Simulation summary

hexagonal gallium sesquisulfide [P6$_1$] by DD-RSH-CAM -> computed maximum bandgap in the neighbourhood of the Fermi energy 3.500 eV, computed gap between the highest occupied and lowest unoccupied levels 3.500 eV [measured: Ga2S3 (α): band gap 3.42 eV (77 K, transmission and reflectivity)]
Al$_3$Ga$_3$PAs$_5$ [P1], S$_{\mathrm{As}}$ center (site 2 of 5), site fraction 1/10 by r²SCAN -> computed maximum bandgap in the neighbourhood of the Fermi energy 1.379 eV, computed gap between the highest occupied and lowest unoccupied levels 0.000 eV
Sc2Ag6As4O15N [Cm] by LDA (remark: doubtful) -> computed maximum bandgap in the neighbourhood of the Fermi energy 0.438 eV
MnTl$_2$SiSe$_4$ [I$\bar{4}$2m] by r²SCAN (remark: not the ground state) -> computed maximum bandgap in the neighbourhood of the Fermi energy 0.675 eV, computed gap between the highest occupied and lowest unoccupied levels 0.675 eV
InGaP2 [Cm], neutral Ga vacancy (site 2 of 2), 32-atom cell by LDA -> computed maximum bandgap in the neighbourhood of the Fermi energy 0.732 eV, computed gap between the highest occupied and lowest unoccupied levels 0.000 eV [measured: InGaP2 (phase not stated): band gap 1.83 eV (p-type)]
8H-silicon carbide [P6$_3$mc], Pb$_{\mathrm{Si}}$ center (site 2 of 4), 12.5% Pb doping by HSE -> computed maximum bandgap in the neighbourhood of the Fermi energy 0.729 eV, computed gap between the highest occupied and lowest unoccupied levels 0.729 eV [measured: undoped SiC (8H, P63mc): band gap 2.86 eV (indirect, exciton gap)]
Mo$_4$Se$_3$Te$_5$ [Pm], neutral V$_{\mathrm{Te}}$ center (site 5 of 5), 24-atom simulation cell by B3LYP -> computed maximum bandgap in the neighbourhood of the Fermi energy 1.058 eV, computed gap between the highest occupied and lowest unoccupied levels 1.058 eV
Ba$_2$NaO$_6$I [I4/mmm] by HSEsol -> computed maximum bandgap in the neighbourhood of the Fermi energy 4.250 eV, computed gap between the highest occupied and lowest unoccupied levels 4.250 eV
AgAuS [P21/m], As substituting for S, 1 in 12 by rVV10 -> computed maximum bandgap in the neighbourhood of the Fermi energy 0.351 eV, computed gap between the highest occupied and lowest unoccupied levels 0.000 eV
HgSrAs$_2$O$_7$ [P$\bar{1}$], S$_{\mathrm{O}}$ center (site 3 of 7), 3.57% S doping by HSE -> computed maximum bandgap in the neighbourhood of the Fermi energy 2.752 eV, computed gap between the highest occupied and lowest unoccupied levels 2.752 eV
CdHgSSe [Pm], Mg substituting for Cd (site 1 of 2), 1 in 8 by HSE -> computed maximum bandgap in the neighbourhood of the Fermi energy 0.887 eV, computed gap between the highest occupied and lowest unoccupied levels 0.887 eV
calcium orthovanadate (Ca$_3$V$_2$O$_8$) [C2/m], Te$_{\mathrm{Ca}}$ center (site 2 of 2), site fraction 1/12 by GGA-PBEsol (remark: doubtful) -> computed maximum bandgap in the neighbourhood of the Fermi energy 1.261 eV [measured: undoped Ca3V2O8 (R3c): optical gap 3.55 eV (powder, UV-vis diffuse reflectance onset)]